Experiment gives C3H20N4O10 (Fmm2) a volume of 8.10 Å³/atom (diffraction). Calculations on C3H20N4O10 [#42] with SevenNet-l3i5+D3(BJ) (machine-learned potential) yield a volume per atom of 7.9 A^3/atom. Calculations on Co2TaY2 [#71] ((001) biaxial strain, ε = -3%) with r2SCAN yield a first-shell Ta bond distance (max.) of 2.415 Å and a strain perpendicular to the (001) plane of 2.891 %. Calculations on GaAuSc [#189] with r2SCAN yield a volume per atom of 18.2 A^3/atom. Calculations on GaAl3CoRuSc3 [#6] (67% unlike-species pairs, Pm ordering) with SCAN+rVV10 (remark: doubtful: it includes the strain energy of another functional's geometry) yield a formation energy of -0.64 eV per atom. With r2SCAN, we obtain for In8Al2AsPSb8 [C222] a volume per atom of 32.3 A^3/atom. With SevenNet-l3i5 (machine-learned potential), we obtain for PtVGe [#11] (remark: doubtful: it relaxed to a cell whose proportions differ from the given one's by over 8%) a B_0 of 171 GPa. Calculations on PdBaP2 [#63] with r2SCAN yield a DOS within ~0.2 eV of E_F of 0.334 states/eV per atom. Calculations on Ba2IrPdO6 [Fm-3m] with mBEEF yield a formation energy of -1.61 eV per atom. Calculations on GaAl3Ca2Se8 [#6] with MACE-MPA-0 (machine-learned potential) (remark: without LO-TO splitting) yield a highest Γ-point phonon frequency of 398 cm-1. With AM05, we obtain for GaCr [#221] (+1.6% [111] uniaxial strain, lateral dimensions fixed) a DOS within ~0.4 eV of E_F of 0.917 states/eV per atom and a maximum local spin moment of 2.886 μB. With PBEsol+SOC, we obtain for Cu3Fe2Ge [#194] a DOS within ~0.4 eV of E_F of 0.635 states/eV per atom, a maximum local spin moment of 2.590 μB and a magnitude of the largest atomic orbital magnetic moment of 0.073 μB. Calculations on full-Heusler GaCo2Zr with rMS-RPBEl yield a DOS within ~0.2 eV of E_F of 0.353 states/eV per atom, an avg. Fermi velocity v_F of 3.829 10⁵ m/s, a spin polarisation of the electronic states near the Fermi level of 89.31 % and a maximum local spin moment of 0.718 μB. Calculations on TlSe-type In0.5Ga0.5Se [#140] ((001) biaxial strain, ε = +2.4%) with optPBE-vdW yield an E_strain of 4.544 meV atom⁻¹ and a mean biaxial stress (tension positive) of 1.142 GPa. With MACE-MPA-0 (machine-learned potential), we obtain for CdHfO3 [R-3] a formation energy of -2.68 eV per atom. Calculations on CdCN2 [#194] with PBEsol yield a computed electronic band gap of 1.97 eV. With HISS+SOC, we obtain for AgAuPd6 [#123] (remark: doubtful) a DOS within ~0.2 eV of E_F of 0.711 states/eV per atom. Calculations on MoNbTe4 [#38] (uniaxially strained by -1.6% along [100]) with r2SCAN+rVV10 yield an a-axis length of 3.598 Å, a b-axis length of 13.99 Å, a unit-cell parameter c of 6.277 Å, a density of 7.349 g/cm^3, a mean nearest-neighbour distance of 2.739 Å and a min. Nb–1NN distance of 2.772 Å. With r2SCAN, we obtain for Au5Cr3 [#65] (remark: not the ground state; doubtful: it includes the strain energy of another functional's geometry) a formation energy of 0.00 eV per atom. With SevenNet-0+D3(BJ) (machine-learned potential), we obtain for Cs3RbSe2 [Ibam] a Hill shear modulus of 4.87 GPa, a Hill-averaged Young's modulus of 13.09 GPa, a highest Γ-point phonon frequency of the simulation cell of 92.17 cm-1, an energy per atom referenced to the P-4m2 atomic arrangement of -3.219 meV atom⁻¹, a VRH Poisson's ratio of 0.343 and a v_L (polycrystal) of 2.340 km/s. With HISS, we obtain for CdNi4Ca4 [#12] a computed electronic band gap of 0.00 eV. With PBEsol, we obtain for Ga2RhHf6 [#189] (lattice parameters set to Hf6RhSn2 values) a DOS within ~0.2 eV of E_F of 1.090 states/eV per atom. With PBEsol, we obtain for AuTl5O2Se [#123] a DOS within ~0.2 eV of E_F of 0.186 states/eV per atom. Calculations on MoHfCN [#156] with r2SCAN+rVV10 (remark: doubtful: it includes the strain energy of another functional's geometry) yield a formation energy of -0.59 eV per atom. Calculations on Ga4PAsSb2 [Amm2] (at 1 GPa) with TM (remark: doubtful: the cell isn't fully relaxed) yield a volume per atom of 24.2 A^3/atom. Calculations on Cr8V3Ti [#115] with PBEsol yield a formation energy of 0.00 eV per atom. Calculations on ZrGeSi4N8 [#82] with PET-OMat-S (machine-learned potential) (remark: doubtful: the cell is unstable against strain in DFT) yield a B_0 of 205 GPa. Calculations on NbMo [Pm-3m] (-2% uniaxial strain along [110]) with PBEsol yield a computed electronic band gap of 0.00 eV. Calculations on ordered InAs0.75Sb0.25 [#115] with rSCAN yield a volume per atom of 30.0 A^3/atom. With r2SCAN, we obtain for Mo5VTa2 [#139] a B_0 of 248 GPa. With PBEsol, we obtain for Sc2KRbSb2O [#107] a formation energy of -1.39 eV per atom. With PBEsol, we obtain for Mo2Ba3O9 [#166] (remark: without LO-TO splitting) a highest Γ-point phonon frequency of 824 cm-1. Calculations on Tl2Se [#164] (lattice parameters set to In2Se values) with LDA (remark: doubtful) yield an avg. Fermi velocity v_F of 7.458 10⁵ m/s.